{"formula": "α-stannous selenide", "case": "2D form, 1 layer", "xc": "HSE06@PBE", "theoretical smallest direct gap [eV]": 1.464, "observed": "bulk SnSe (orthorhombic layered Pmcn, Pnma): smallest direct gap = 1.05 eV (300 K, polarised white-light reflection/transmission)"}
{"formula": "plumbous fluoride(111) slab", "sg": "Fm-3m", "case": "13.6 Å film", "xc": "HSE06@PBE", "electron affinity [eV]": 2.00}
{"formula": "MgZnSSe(11-20) slab", "sg": "P3m1", "case": "10.0 Å film", "xc": "r2SCAN meta-GGA", "ionization energy [eV]": 6.26}
{"formula": "ordered Hf0.25Zr0.75O2", "sg": "P-4m2", "case": "tantalum dopant on a hafnium site, 1 in 4", "xc": "GGA-PBE", "lattice constant a [Å]": 3.613, "lattice constant c [Å]": 10.51, "mean distance from the doped site to its 4 nearest neighbours [Å]": 1.987, "change in volume per atom [%]": -0.175}
{"formula": "Al3Ni", "sg": "Pm-3m", "case": "(111) surface, 8.9 Å film", "xc": "GGA-PBEsol", "remark": "doubtful", "density of states within about 0.2 eV of the Fermi level [states/eV per atom]": 0.456}
{"formula": "Na2Li2TaNb3O12", "sg": "R3", "xc": "DFT-LDA", "elastic constant C33 [GPa]": 233.8, "elastic constant C44 [GPa]": 63.51, "highest zone-centre vibration of the computed cell [cm⁻¹]": 918.4, "Poisson's ratio (Hill average)": 0.256, "longitudinal speed of sound in a polycrystal [km/s]": 6.322, "transverse speed of sound in a polycrystal [km/s]": 3.621}
{"formula": "Hg4Cd4Se4TeS3", "sg": "Imm2", "xc": "MACE-MPA-0+D3(BJ) (machine-learned potential)", "energy of formation [eV/atom]": -0.37}
{"formula": "wurtzite indium mononitride", "sg": "P6_3mc", "case": "mercury dopant on an indium site, 1 in 18", "xc": "DFT-LDA", "substitution energy [eV]": 3.33}
{"formula": "Sc2InAl2N5", "sg": "R3m", "case": "zinc dopant on an aluminum site (site 2 of 2), 1 in 8", "xc": "MACE-MPA-0 (machine-learned potential)", "substitution energy [eV]": 2.88}
{"formula": "CoNiAs2(001) slab", "sg": "Pnnm", "case": "3.6 Å film", "xc": "GGA-PBE", "work function [eV]": 4.85}
{"formula": "chalcopyrite AgGaSe2", "sg": "I-42d", "case": "Pb substituting for Ga, 25% Pb", "xc": "GGA-PBE", "lattice constant a [Å]": 6.091, "lattice constant c [Å]": 11.77, "mean distance from the doped site to its 4 nearest neighbours [Å]": 2.828, "change in volume per atom [%]": 5.982}
{"formula": "lithium gallium disulfide", "sg": "Pmn2_1", "xc": "GGA-PBEsol", "energy of formation [eV/atom]": -0.94}
{"formula": "NaGaTe2", "sg": "I4/mcm", "case": "(101) surface, 13.0 Å film", "xc": "GGA-PBEsol", "theoretical band gap [eV]": 0.83}
{"formula": "CoNi2Al3(100) slab", "sg": "Cmmm", "case": "6.1 Å film", "xc": "GGA-PBE", "work function [eV]": 4.98}
{"formula": "SiCO4", "sg": "C2221", "xc": "GGA-PBE", "remark": "without LO-TO splitting", "top optical phonon [cm-1]": 1176}
{"formula": "Li3PS2Se2(100) slab", "sg": "P-42_1m", "case": "12.3 Å film", "xc": "GGA-PBE", "electron affinity [eV]": 3.98}
{"formula": "Al3InGa4As8", "sg": "R3m", "xc": "MACE-MPA-0 (machine-learned potential)", "volume [Å³/atom]": 24.3}
{"formula": "RuIrO4", "sg": "P-42_1m", "case": "bismuth dopant on a ruthenium site, 1 in 4", "xc": "BLYP", "substitution energy [eV]": 2.35}
{"formula": "ordered Sn0.1Si0.4Ge0.5", "sg": "Imm2", "case": "neutral antisite silicon on the germanium sublattice (site 2 of 5), 30-atom cell", "xc": "GGA-PBEsol", "mean outward shift of the defect site's first shell of neighbours [Å]": -0.039, "largest shift of a host atom [Å]": 0.040}
{"formula": "ordered W0.5Mo0.5N", "sg": "Pmc2_1", "case": "niobium dopant on a molybdenum site, 1 in 8", "xc": "GGA-PBEsol", "density of states within about 0.4 eV of the Fermi level [states/eV per atom]": 0.407}
{"formula": "ordered Hf0.5Zr0.5Se2", "case": "neutral antisite hafnium on the zirconium sublattice in a sheet, 36-atom cell, from the pure elements", "xc": "SevenNet-l3i5 (machine-learned potential)", "defect formation energy [eV]": -0.06}
{"formula": "L12-ordered Fe3Pt(111) slab", "case": "8.5 Å film", "xc": "revPBE", "work function [eV]": 4.59}
{"formula": "MoW2O9", "sg": "Cmmm", "xc": "r2SCAN meta-GGA", "remark": "doubtful: the cell and its end members may not have kept one structure", "energy of mixing from WO3 and MoO3 in the P6/mmm structure [meV/atom]": 0.946}
{"formula": "KScHf2O6", "sg": "Pmm2", "xc": "GW (G0W0 from PBE)", "theoretical band gap [eV]": 5.33}
{"formula": "Zn2PI(11-20) slab", "sg": "P3m1", "case": "6.0 Å film", "xc": "PBE0@PBE", "electron affinity [eV]": 2.89}
{"formula": "WV2MoO10", "sg": "P-4", "xc": "SevenNet-l3i5+D3(BJ) (machine-learned potential)", "remark": "doubtful: it relaxed to a cell whose proportions differ from the given one's by over 8%", "volume [Å³/atom]": 13.1}
{"formula": "NbMoN2", "sg": "P-6m2", "xc": "r2SCAN meta-GGA", "lattice constant a [Å]": 2.939, "lattice constant c [Å]": 5.529}
{"formula": "Cu2ScN2I(100) slab", "sg": "I-4m2", "case": "8.1 Å film", "xc": "GGA-PBE", "surface energy [J/m2]": 0.53}
{"formula": "Ti6C5N", "sg": "C2/m", "xc": "DFT-LDA", "shortest distance between two atoms [Å]": 2.117}
{"formula": "AgPS3", "sg": "C2/m", "case": "(110) surface, 5.7 Å film", "xc": "GGA-PBE", "mean distance to the nearest neighbour [Å]": 2.124, "distance between the film's outermost nuclei [Å]": 3.431, "shortest distance between two atoms [Å]": 1.996}
{"formula": "KScO2(11-20) slab", "sg": "R-3m", "case": "4.8 Å film", "xc": "HSE06 hybrid DFT", "electron affinity [eV]": 1.24}
{"formula": "TiTaGe2Si2(110) slab", "sg": "F222", "case": "8.4 Å film", "xc": "GGA-PBEsol", "mean distance to the nearest neighbour [Å]": 2.543, "distance between the film's outermost nuclei [Å]": 7.682, "shortest distance between two atoms [Å]": 2.514}